DFT-r2SCAN gives Pb2MgSe2Te [P-3m1] (uniaxially strained by +2.4% along [0001]) a directionally averaged hole effective mass (harmonic mean) of 0.238 m_0, an elastic strain energy of 2.964 meV per atom and a uniaxial tensile stress (negative in compression) of 1.447 GPa.
r2SCAN+D3(BJ) gives NaBiS2 [Cccm] a volume per atom of 23.1 Å³/atom.
LDA (VWN) gives NbMo3C2N2 [Pm] ((010) biaxial strain, ε = -2.4%) a calculated band gap E_g of 0.00 eV.
Measurements on InAs (F-43m) find a bulk modulus of 61 GPa. PET-MAD-S 1.6+D3(BJ) (machine-learned potential) predicts that 2H-InAs has a B_0 of 58 GPa.
revPBE predicts that ZrPtSi [Pnma] ((001) biaxial strain, ε = +2.25%) has a calculated band gap E_g of 0.00 eV.
optB86b-vdW predicts that Ti3Mo3C2N4 [P3m1] has a volume per atom of 10.0 Å³/atom.
MACE-MPA-0 (machine-learned potential) predicts that Cd4S3Te [P3m1] (remark: without LO-TO splitting) has an ω_max(Γ) of 264 1/cm.
PBE+D3(BJ) predicts that WMoS2Se2 [P-6m2] ((0001) biaxial strain, ε = +3.6%) (remark: without LO-TO splitting) has an ω_max(Γ) of 434 1/cm.
MS2 gives In3P2As [I-4m2] a directionally averaged hole effective mass (harmonic mean) of 0.138 m_0.
LDA (VWN) predicts that InCu3O2 [R-3m] (pressurized to 7.5 GPa) has a calculated band gap E_g of 0.00 eV.
SevenNet-l3i5 (machine-learned potential) predicts that Cu3CSe [Pmmm] has a volume per atom of 14.0 Å³/atom.
Experimentally, HfSiO4 (I41/amd) has a volume of 10.73 Å³/atom (diffraction). MACE-MPA-0 (machine-learned potential) gives HfSiO4 [R-3m] a volume per atom of 23.4 Å³/atom.
Measurements on La2MnNiO6 (double perovskite) find an ordered moment of 3 μB (ceramic, for Mn, neutron diffraction). DFT-PBEsol predicts that La2MnNiO6 [Fm-3m] has a maximum spin magnetic moment on a single atom of 2.911 μB.
DFT-PBEsol predicts that Ti2MoCu3 [P3m1] (pressurized to 15 GPa) has a mean density of states in a window of roughly ±0.2 eV centred on E_F of 0.892 states/eV per atom.
DFT-PBE predicts that Sr2HfRuO6 [I4/m] (remark: doubtful: it includes the strain energy of another functional's geometry) has a formation energy per atom of -2.54 eV/atom.
In experiments on Y (P63/mmc) at ambient pressure, the volume is 33.79 Å³/atom (diffraction). DFT-r2SCAN predicts that hcp Y [P63/mmc] (pressurized to 8 GPa) has a volume per atom of 28.6 Å³/atom.
MACE-MPA-0 (machine-learned potential) predicts that TaNb3 [Fm-3m] has a formation energy per atom of 0.00 eV/atom.
DFT-PBE predicts that Sr3Ti2ZrO9 [P4/mmm] (at 8 GPa) has a unit-cell edge length a of 3.975 angstrom, a unit-cell parameter c of 11.83 angstrom, a density of 5.273 g/cm^3, a nearest-neighbor distance averaged over all atoms of 2.113 angstrom, a shortest Ti–neighbor distance in the first coordination shell of 1.904 angstrom and a maximum first-shell bond length around titanium of 1.988 angstrom.
DFT-PBEsol predicts that Li2Mg2CO [R3m] has an elastic constant C44 of 68.39 GPa.
When InN (P63mc) is measured, the C12 is 104 GPa (298 K). When InN (P63mc) is measured, the C11 is 225 GPa (film, grazing-incidence inelastic x-ray scattering), the C13 is 108 GPa (film, grazing-incidence inelastic x-ray scattering) and the C33 is 265 GPa (film, grazing-incidence inelastic x-ray scattering). DFT (LDA) predicts that wurtzite InN [P63mc] has an isotropic shear modulus μ (Hill approximation) of 50.36 GPa, a Young's modulus (Voigt–Reuss–Hill average) of 134.3 GPa, an elastic constant C11 of 209.8 GPa, an elastic constant C12 of 108.7 GPa, an elastic constant C13 of 89.96 GPa and an elastic constant C33 of 212.1 GPa.
optB88-vdW gives Hf2SSeTe2 [P3m1] a mean density of states in a window of roughly ±0.2 eV centred on E_F of 0.144 states/eV per atom.
HSE06@PBE predicts that Ge2Si [I-4m2] ((001) biaxial strain, ε = +2%) has a calculated lowest direct bandgap of 0.685 eV.
MACE-MPA-0 (machine-learned potential) gives MgSiO3 [C2/m] ((100) biaxial strain, ε = +3%) a lowest zone-center optical phonon frequency (negative if imaginary) of 154.9 1/cm.
PBE+D3(BJ) predicts that AlGa3B4N4P4 [P-6m2] (+1% biaxial strain in the (0001) plane) (remark: doubtful: the gap is so narrow that the bands may be inverted) has an average electron effective mass of 0.11 m_0.